Calculated properties

Task: estimate the OFR2 result for A15 Cr3Ga [Pm-3n].
Answer: mean atomic volume 11.7 Å3/atom
In experiments on it, the volume is 12.58 Å³/atom (diffraction).

Task: estimate the HSE06 hybrid DFT result for B2 GaRu.
Answer: mean atomic volume 13.4 Å3/atom
When GaRu (Pm-3m) is measured, the volume is 13.64 Å³/atom (diffraction).

Q: What does r²SCANh give for HoPO4 [I41/amd]?
A: The mean atomic volume is 11.7 Å3/atom.
Experimentally, it has a volume of 11.86 Å³/atom (diffraction).

Task: estimate the MS2 result for ICl (iodine(I) chloride) [P21/c, #14] (remark: it relaxed far from the starting structure).
Answer: mean atomic volume 39.7 Å3/atom
As measured, it has a volume of 35.72 Å³/atom (diffraction).

Q: What does r²SCAN+D3 give for InAs (indium monoarsenide)?
A: The mean atomic volume is 28.1 Å3/atom.
When it is measured, the volume is 27.79 Å³/atom (diffraction).

Q: What does r²SCAN+rVV10 give for Tl2Te (thallous telluride) [C2/c, #15]?
A: The mean atomic volume is 33.1 Å3/atom.
Experimentally, it has a volume of 32.68 Å³/atom (293 K, diffraction).

Task: estimate the revTPSS result for Cs3Nb2AsSe11 [Cc].
Answer: mean atomic volume 32.7 Å3/atom
As measured, it has a volume of 31.08 Å³/atom (diffraction).

Task: estimate the RPBE result for rock-salt lanthanum mononitride.
Answer: mean atomic volume 19.1 Å3/atom
In experiments on it, the volume is 18.50 Å³/atom (diffraction).

Task: estimate the revPBE+D3 result for KOH [P21/c].
Answer: mean atomic volume 13.9 Å3/atom
Experimentally, it has a volume of 14.04 Å³/atom (diffraction).

Task: estimate the BLYP result for MnB4 [P21/c].
Answer: mean atomic volume 7.5 Å3/atom
Experiment gives MnB4 (C2/m) a volume of 7.33 Å³/atom (diffraction).

Task: estimate the GGA-PBE result for body-centered orthorhombic beryllium dihydride.
Answer: mean atomic volume 7.9 Å3/atom
Experiment gives it a volume of 8.09 Å³/atom (diffraction).

Q: What does LAK give for GdRh [Pm-3m]?
A: The mean atomic volume is 22.1 Å3/atom.
Experimentally, GdRh (Pm-3m) has a volume of 20.27 Å³/atom (diffraction).

Q: What does GGA-PBE give for GaTb4SbS9 [Aea2, #41]?
A: The mean atomic volume is 22.4 Å3/atom.
Experimentally, it has a volume of 21.94 Å³/atom (293 K, diffraction).

Task: estimate the RPBE result for cubic scandium sesquioxide.
Answer: mean atomic volume 12.4 Å3/atom
Measurements on it find a volume of 11.89 Å³/atom (296 K, diffraction).

Task: estimate the BEEF-vdW result for tetragonal AISe.
Answer: mean atomic volume 29.9 Å3/atom
Experimentally, AgInSe2 (I-42d) has a volume of 27.27 Å³/atom (diffraction).

Task: estimate the rVV10 result for Cr23C6 [Fm-3m, #225].
Answer: mean atomic volume 10.3 Å3/atom
As measured, it has a volume of 10.41 Å³/atom (diffraction).